DFT results

Crystal  Symmetry  System  Functional  Remark  Result  lab value
NbPdZn₂  Fm3̄m, No. 225  -  r2SCAN  -  largest local moment 0.59 μB; magnetization 0.00 T; absolute value of the spin polarization at EF 0.0 %; E(lowest non-FM order) − E(FM) -6 meV per magnetic atom  -
K2NaBF6  Fm-3m  -  HSE06  -  net magnetization 0.0 μ_B/atom  -
ZnAlPS  R3m  -  HSE06  -  theoretical Eg 3.1 eV  -
Ho₂AgBiO₆  R3, No. 146  -  r2SCAN  4f moments left out  net magnetization 0.0 μ_B/atom  -
Ca₂MgTl₃  P3̄m1, No. 164  wavelength: 555, thickness: 10  PBEsol, from the optical spectrum  -  plasma frequency of the conduction electrons 6.62 eV  -
Y₈C₃I₉  C2/m, No. 12  -  r2SCAN+rVV10  -  density 5.46 g cm⁻³; energy relative to competing phases 1 meV atom⁻¹; energy of cohesion 4.83 eV/atom; density of states at the Fermi level 0.28 per eV per atom  -
triclinic magnesium pyroborate  -  -  r2SCAN+rVV10  -  density 2.95 g cm⁻³; energy relative to competing phases -16 meV atom⁻¹; energy of cohesion 6.28 eV/atom  density = 2.92 g/cm³ (triclinic)
gallium monoxide (GaO)  Pbca, No. 61  -  r2SCAN+rVV10  -  cell volume per atom 14 Å³ per atom  -
ThP2O7  P212121  -  r2SCAN  -  cell volume per atom 17 Å³ per atom  -
Cs₂PdCl₂F₃  I4/mmm, No. 139  -  r2SCAN  -  cell volume per atom 28 Å³ per atom  -
LuScS₂  R3̄m, No. 166  -  r2SCAN  -  electrical resistivity at 300 K 36 μΩ·cm  -
ReCoB  Pnma, No. 62  -  PBEsol  -  enthalpy of formation -0.3 eV/atom  -
Ti₂V₂AlC₂N  P6₃/mmc, No. 194  -  r2SCAN  -  vF (rms) 1.78 10⁵ m/s  -
3R-copper indium oxide  -  -  r2SCAN+rVV10 with independent particles and HSE06's gap, where absorption reaches 1 per μm  by direct transitions alone, 1.41 eV above the indirect gap  photon energy at α = 1 × 10⁴ cm⁻¹ 3.14 eV  -
K2AgAs3Se6  P21/c  -  r2SCAN+rVV10  -  enthalpy of formation -0.5 eV/atom  -
Pt3Ga  I4/mcm  -  r2SCAN  -  width of the photon-energy range with indefinite permittivity 0.00 eV; chroma in the L*a*b* color space 1; CIE L* 82; CIELAB red–green component -1; b* value -1; lowest plasma energy Ep over electric-field directions 3.75 eV  -
Na₃Ga₃S₄  C2/m, No. 12  gap: HSE06, wavelength: 1550, thickness: 500  r2SCAN with independent particles and HSE06's gap  -  α(1550 nm) 0.00 per μm; photovoltaic efficiency limit for an absorber thickness of 500 nm 19.8 %; ion-clamped dielectric constant within the independent-particle approximation (IPA) 5.71  -
GdHfH₄  P4/mmm, No. 123  -  PBEsol  -  f-electron excitation energy to the unoccupied bands in the Hubbard-I approximation 7.7 eV  -
Cs₃VS₄  I4̄3m, No. 217  -  r2SCAN+rVV10  -  cell volume per atom 35 Å³ per atom  Cs3VS4 (Pnma): volume = 33.38 Å³/atom (153 K, diffraction)
L10 PtZn  P4/mmm  -  phonons alone in PBEsol, at 300 K  -  electron λ_mfp(300 K) 36.8 nm  -
TlInCl2  P21/m  -  G0W0 with the Wannier-Mott model (from r2SCAN)  -  G0W0-BSE energy of the first direct exciton 2.96 eV  -
gersdorffite (nickel arsenic sulfide)  P2₁3, No. 198  -  r2SCAN  -  net magnetization 0.1 μ_B/atom  -
half-Heusler ScRhTe  -  -  optB86b-vdW  -  cell volume per atom 21 Å³ per atom  -
RbB₂F₇  P2/c, No. 13  -  r2SCAN+rVV10  -  cell volume per atom 15 Å³ per atom  -
RbLiPtF₆  P3̄1c, No. 163  temperature: 300  Boltzmann equation in PET-MAD, on a structure that the potential relaxed and DFT didn't  -  off-diagonal share of the lattice thermal conductivity at 300 K in an MLIP-based BTE calculation 17 %; proportion of heat-carrying phonon scattering due to 4-phonon interactions at 300 K (Peierls-Boltzmann equation, machine-learning force field) 17 %; phonon mean free path at 50% cumulative lattice thermal conductivity at 300 K (BTE, machine-learning potential) 10.0 nm  -
AgMgF₃  R3̄, No. 148  -  r2SCAN+rVV10  -  cell volume per atom 13 Å³ per atom  -
TaV₃H₄  C2/m, No. 12  -  r2SCAN  -  cell volume per atom 8 Å³ per atom  -
antiperovskite Ti₃InN  -  -  PBE  -  net magnetization 0.0 μ_B/atom  -
Sm₂Bi₂Si₃O₁₂  I2₁3, No. 199  -  r2SCAN  -  cell volume per atom 14 Å³ per atom  -
AuGa₄  Ccce, No. 68  -  r2SCAN, from the optical spectrum  -  plasma frequency of the conduction electrons 7.55 eV  -
IrB  Cmcm  -  r2SCAN  -  net magnetization 0.0 μ_B/atom  -
LaBeON  I2₁2₁2₁, No. 24  -  r2SCAN  -  density 6.17 g cm⁻³  -